Benchmark for BaCdO2 (Pnma)

Volume
- calculated, MACE-MPA-0 (machine-learned potential): 17.76 Å³/atom
- calculated, r²SCANh: 16.81 Å³/atom
- calculated, DFT (r2SCAN): 16.92 Å³/atom
- calculated, SCAN+rVV10: 16.75 Å³/atom
- calculated, r²SCAN+rVV10: 16.67 Å³/atom
- calculated, SevenNet-l3i5 (machine-learned potential): 17.72 Å³/atom
- calculated, r²SCAN+D4: 16.77 Å³/atom
- calculated, DFT (LDA): 15.97 Å³/atom
- calculated, DFT (PBEsol): 16.51 Å³/atom
- calculated, hybrid DFT (HSE06): 16.89 Å³/atom
- calculated, DFT (PBE): 17.42 Å³/atom
- expt.: 16.86 Å³/atom (diffraction)